Computed values

When CaGa2S2Te2 [C2] is calculated with AK13, the hole mass (harmonic mean over directions) is 0.769 m_e.
When CaNi₂Si [P6₃/mmc, No. 194] is calculated with r2SCAN, the resistivity at 300 K is 11.6 μΩ cm.
We ran HSEsol+SOC on BaIn2Ga2 [I4/mmm] (at 2 GPa) and found that its computed band gap is 0.00 eV.
We ran rVV10 on HfMoS₂Te₂ [P3m1, No. 156] and found that its volume is 24.3 Å³/atom.
We ran PBEsol on SrAl₄O₇ (strontium dialuminate) [C2/c, No. 15] (-1% biaxial strain in the (001) plane) and found that its lowest optical phonon at the zone centre (negative if imaginary) is 92.53 cm⁻¹, its mean electronic relative permittivity is 2.849 and its long-wavelength refractive index (mean over directions) is 1.688. Measurements on unstrained SrAl4O7 (C2/c) find a refractive index of 1.614 (at 589 nm, least principal value).
When VNbMo6 [Amm2] is calculated with r2SCAN, the density of states within about 0.2 eV of the Fermi level is 0.501 states/eV per atom.
When WMo₂O₈ [P3̄m1, No. 164] (-1.5% biaxial strain in the (0001) plane) is calculated with PBEsol+DMFT, the computed band gap is 0.00 eV.
When KYS₂ [R3̄m, No. 166] (+1% biaxial strain in the (11-20) plane) is calculated with PBEsol (remark: without LO-TO splitting), the highest zone-center phonon is 266 cm-1.
When GaB₂N₂Sb [P3m1, No. 156] is calculated with rVV10, the formation energy is 0.18 eV/atom.
We ran HSE06 on LiFeF₆ [R3̄, No. 148] and found that its formation energy is -2.11 eV/atom.
We ran N12-SX on NaTlSe₂ [R3̄m, No. 166] (on the lattice of NaTlS2) and found that its computed smallest direct gap is 0.953 eV.
When ordered AlSb₀.₂₅As₀.₇₅ [P2₁, No. 4] is calculated with r2SCAN+D4, the volume is 22.3 Å³/atom.
When Tl2ZrF6 [P-3m1] (+3% biaxial strain in the (0001) plane) is calculated with HSE06, the computed smallest direct gap is 6.366 eV.
When ordered Mg₀.₇₅Zn₀.₂₅Se [P4̄3m, No. 215] is calculated with r2SCAN, the density is 3.724 g/cm³, the mean distance to the nearest neighbour is 2.512 Å, the lattice constant a is 5.872 Å and the mean distance from the Se site to its 4 nearest neighbours is 2.543 Å.
When β-molybdenum disilicide (+3.6% shear strain between [1-100] and [0001]) is calculated with PET-OMAD-S (machine-learned potential), the lowest optical phonon at the zone centre (negative if imaginary) is 184.9 cm⁻¹.
We ran r2SCAN on YCuInGa₄ [P4/mmm, No. 123] and found that its density is 6.850 g/cm³, its mean distance to the nearest neighbour is 2.701 Å, its lattice constant a is 4.442 Å, its lattice constant c is 6.708 Å and its mean distance from the Cu site to its 8 nearest neighbours is 2.570 Å.
When RbKCaH₄ [I4mm, No. 107] is calculated with BEEF-vdW, the formation energy is -0.37 eV/atom.
When alpha-PbO2 [Pbcn] (-0.5% uniaxial strain along [100]) is calculated with LDA, the energy relative to the unstrained cell is 0.080 meV/atom and the uniaxial stress, positive in tension is -0.420 GPa.
When CuIn [P6/mmm, No. 191] is calculated with SOGGA, the lowest optical phonon at the zone centre (negative if imaginary) is 55.08 cm⁻¹.
We ran PBEsol on Zr₃N₄ (zirconium(IV) nitride) [R3̄m, No. 166] (+1.6% biaxial strain in the (0001) plane, other dimensions held) and found that its energy relative to the unstrained cell is 10.69 meV/atom and its mean in-plane stress, positive in tension is 8.717 GPa.
When CdPbF6 [R-3] is calculated with MGGAC, the computed band gap is 2.84 eV.
When Ca₂CdIBr₅ [Cm, No. 8] is calculated with HSE06+D3(BJ), the computed band gap is 3.75 eV.
We ran HSE06 on B20 manganese monosilicide (remark: doubtful) and found that its volume is 12.6 Å³/atom. Measurements on MnSi (P213) find a volume of 11.82 Å³/atom (diffraction).
When CoCuAl2 [Imm2] is calculated with LDA, the density of states within about 0.2 eV of the Fermi level is 0.341 states/eV per atom and the mean Fermi velocity is 4.969 10⁵ m/s.
We ran optB88-vdW on In₄AsPSb₂ [Cm, No. 8] (+1.2% shear strain between [010] and [100]) and found that its energy relative to the unstrained cell is 0.239 meV/atom and its shear stress is 0.198 GPa.
We ran HSE06 on Hf₂TaNbGe₂ [Immm, No. 71] and found that its lowest optical phonon at the zone centre (negative if imaginary) is 94.91 cm⁻¹.
We ran AM05 on La₂PtZnSi₂ [P6̄m2, No. 187] (remark: doubtful: it includes the strain energy of another functional's geometry) and found that its formation energy is -0.88 eV/atom.
We ran r2SCAN+rVV10 on Hf3Ru2Co [P4/mmm] and found that its volume is 16.2 Å³/atom.
When Nb₅Fe [P4/mmm, No. 123] is calculated with SevenNet-l3i5 (machine-learned potential) (remark: without LO-TO splitting), the highest zone-center phonon is 207 cm-1.
We ran PBEsol on YScPdAg [Amm2, No. 38] and found that its formation energy is -0.55 eV/atom.
When TaRhNi [P63/mmc] is calculated with PET-OMat-S (machine-learned potential), the shear modulus (Hill average) is 67.71 GPa, the Young's modulus (Hill average) is 185.7 GPa, the elastic constant C11 is 356.8 GPa, the elastic constant C12 is 249.9 GPa, the elastic constant C13 is 130.4 GPa and the elastic constant C33 is 432.3 GPa.
When La₃FeBi [R3m, No. 160] (-1% biaxial strain in the (0001) plane) is calculated with MACE-MPA-0 (machine-learned potential) (remark: without LO-TO splitting), the highest zone-center phonon is 118 cm-1.